Compound	Symmetry	System	Method	Result	experiment
alpha-sodium antimony disulfide(001) surface	-	14.2 Å film	TASK	ionisation energy 4.8 eV	-
Heusler TiCo2Al	Fm-3m	-	rSCAN	average DOS within approximately ±0.4 eV of the Fermi level 0.338 states/eV per atom; spin polarisation near the Fermi level 90.01 %; maximum local spin moment 0.782 μB	ordered moment = 0.35 μB (for Co)